Sr2ScNbO6 in I4/m (+3% uniaxial strain along [100], other dimensions held) was studied in MACE-MPA-0+D3(BJ) (machine-learned potential), where its total energy per atom referenced to zero strain equals 8.571 meV per atom and its applied uniaxial stress (σ > 0 for tension) equals 6.724 GPa. Mo3RuN4 in P6_3mc, hexagonal (at 5 gigapascals) was studied in BLYP, where its calculated band gap E_g equals 0.00 eV. Hf2NbN3 in Cmmm was studied in r2SCAN+rVV10 (remark: doubtful: it includes the strain energy of another functional's geometry), where its energy relative to the I4/mmm ordering equals 8.436 meV per atom. Within PBE0@PBE, HfGeSi4N8 in R3m (-3% biaxial strain in the (10-10) plane) is found to have a calculated E_g^dir of 3.393 eV. Within DFT (PBE), Si3Ge2Sn in P3m1, trigonal is found to have an a-axis lattice constant of 4.059 Å, a c lattice constant of 10.01 Å, a density ρ of 4.048 g/cm3, a mean NN distance of 2.451 Å, a shortest bond length from Ge to its first coordination sphere of 2.403 Å and a longest Ge bond length in the first coordination shell of 2.575 Å. Within DFT (PBEsol), TaNaN2 in R-3m, rhombohedral is found to have an a-axis lattice constant of 3.111 Å, a c lattice constant of 16.92 Å, a density ρ of 8.146 g/cm3 and a mean NN distance of 2.200 Å. When it is measured, a = 3.13, c = 17.013 Å (293 K, powder X-ray diffraction). Within DFT (r2SCAN), VZnAgF6 in P-31c, trigonal is found to have a largest local spin magnetic moment μ_spin of 1.850 μ_B. Ga2B3N3P2 in Cm, monoclinic was studied in DFT (PBE), where its m_e* equals 0.41 mₑ.